We ran DFT-HSE06 on substitutional vanadium on the tin site in a sheet of HfSnPtSe6 (1/4 substitution) (remark: doubtful: the moment doesn't fit the electron count, so bands are partly filled on this k-mesh) and found that its computed largest gap near EF is 1.385 eV, its computed E_LUMO − E_HOMO is 0.000 eV, its cell spin magnetic moment is 2 Bohr magnetons and its largest local magnetic moment (spin contribution) is 1.889 Bohr magnetons.
We ran DFT-r2SCAN on NaSc7C6 (P1, triclinic) (dopant pair: middle) and found that its computed largest gap near EF is 0.557 eV and its computed E_LUMO − E_HOMO is 0.000 eV.
We ran DFT (LDA) on CaMgAsO4F (C2/c, monoclinic) and found that its computed largest gap near EF is 4.244 eV and its computed E_LUMO − E_HOMO is 4.244 eV.
We ran B1WC on a neutral indium vacancy (V_In) in YInSe3 (R-3, rhombohedral) (30-atom simulation cell) and found that its computed largest gap near EF is 1.159 eV, its computed E_LUMO − E_HOMO is 0.000 eV, its cell spin magnetic moment is 3 Bohr magnetons and its largest local magnetic moment (spin contribution) is 0.289 Bohr magnetons.
When Ga3AlPAs3 (P3m1, trigonal) is calculated with vdW-DF-cx, the computed largest gap near EF is 0.957 eV and the computed E_LUMO − E_HOMO is 0.957 eV.
When tetragonal strontium titanium trioxide (I4/mcm, tetragonal) is calculated with AM05+U, the computed largest gap near EF is 2.408 eV and the computed E_LUMO − E_HOMO is 2.408 eV. Experimentally, it has a band gap of 3.25 eV (perovskite, single crystal, 8 K, time-gated photoluminescence).
When substitutional nickel on the zinc site (Ni_Zn) in CsYZnTe3 (Cmcm, orthorhombic) (1/6 substitution) is calculated with DFT-HSE06 (remark: doubtful), the computed largest gap near EF is 1.296 eV.
We ran TPSSh on substitutional tellurium on the iodine site (Te_I) in Rb2N3I (P4/mbm, tetragonal) (1/8 substitution) and found that its computed largest gap near EF is 3.024 eV, its computed E_LUMO − E_HOMO is 1.137 eV and its cell spin magnetic moment is 1 Bohr magnetons.